Compound; Space group; Case; Method; Remark; Result; experimental value
Au3Y3Se5S; R3; -; PBE; -; "density 6.518 g/cm³; mean distance to the nearest neighbour 2.672 Å; lattice constant a 7.850 Å; lattice constant c 18.40 Å; mean distance from S to its 4 nearest neighbours 2.643 Å; mean distance from Se to its 4 nearest neighbours 2.749 Å"; -
hexagonal ReFe₃ (10-10) surface; P6₃/mmc, hexagonal; thickness t = 8.7 Å; LDA; doubtful: it includes the strain energy of another functional's geometry; surface energy 4.23 J/m²; -
gallium mononitride (10-10) surface; -; thickness t = 5.5 Å; PBE0@PBE; -; electron affinity 3.13 eV; electron affinity 4.06 eV ((10-10) face, scanning tunnelling spectroscopy in vacuum)
alpha-tin(II) oxide; -; nanosheet, 1 monolayer; r2SCAN+rVV10; -; calculated smallest direct gap 3.589 eV; bulk SnO (P4/nmm): smallest direct gap 2.27 eV
InGaSSe; P3m1; Cl substituting for S (next to 3 In), 1 in 8; PBE+D3(BJ); doubtful: the moment doesn't fit the electron count, so bands are partly filled on this k-mesh; "net spin moment of the cell 0.555 μB; largest spin moment on one atom 0.039 μB"; -
hexagonal KMo₂AgC₂; P-6m2, hexagonal; Cu_{Ag} defect, 1 of 4 replaced; PBE; -; density of states within about 0.4 eV of the Fermi level 0.660 states/eV per atom; -
Li2AgBi; F-43m; -; HSE06; -; calculated band gap 0.00 eV; -
rhombohedral Hf₂N₂ClBr; R3m, rhombohedral; V_{Hf}[0] defect (site 2 of 2), 24 atoms per supercell, pure elements as reference; vdW-DF-C09; doubtful: it includes the strain energy of another functional's geometry; formation energy 12.12 eV; -
GeSb2Se4; R3m; neutral Se vacancy (next to 3 Ge), 28-atom cell; rev-vdW-DF2; -; "mean outward shift of the defect site's first shell of neighbours 0.153 Å; largest shift of a host atom 0.368 Å"; -
trigonal Zr₁₀Al₆O; P-31m, trigonal; V_{Zr}[0] defect (site 3 of 3), 34 atoms per supercell, pure elements as reference; r²SCAN; doubtful: it includes the strain energy of another functional's geometry; formation energy 2.29 eV; -
orthorhombic Li₃Ag₃Sn₂; Pmm2, orthorhombic; V_{Sn}[0] defect (site 1 of 2), -1% biaxial epitaxial strain on (001) (ordered-phase indexing), 32-atom simulation cell, elemental phases as reference; PET-OMAD-S (machine-learned potential); -; formation energy 1.50 eV; -
NbW2Mo2; Fmm2; (010) surface, 4.5 Å film; AM05; -; work function 4.22 eV; -
clinopyroxene magnesium metagermanate; C2/c, monoclinic; Li_{Mg} defect (site 1 of 2), 25% Li doping; mBJ; -; "net spin moment of the cell 1 μB; largest spin moment on one atom 0.478 μB"; -
tetragonal GeC₃; P-4m2, tetragonal; -; GFN1-xTB (tight binding); -; "shear modulus (Hill average) 201.1 GPa; Young's modulus (Hill average) 490.5 GPa; Poisson's ratio (Hill average) 0.219; longitudinal speed of sound in a polycrystal 10.34 km/s; transverse speed of sound in a polycrystal 6.200 km/s; elastic Debye temperature 995.9 K"; -
Zr4TiC5; C2/m; -; PET-MAD-S 1.6 (machine-learned potential); without LO-TO splitting; highest zone-center phonon 655 cm⁻¹; -
SiAs; -; sheet; PBEsol; -; calculated band gap 1.59 eV; -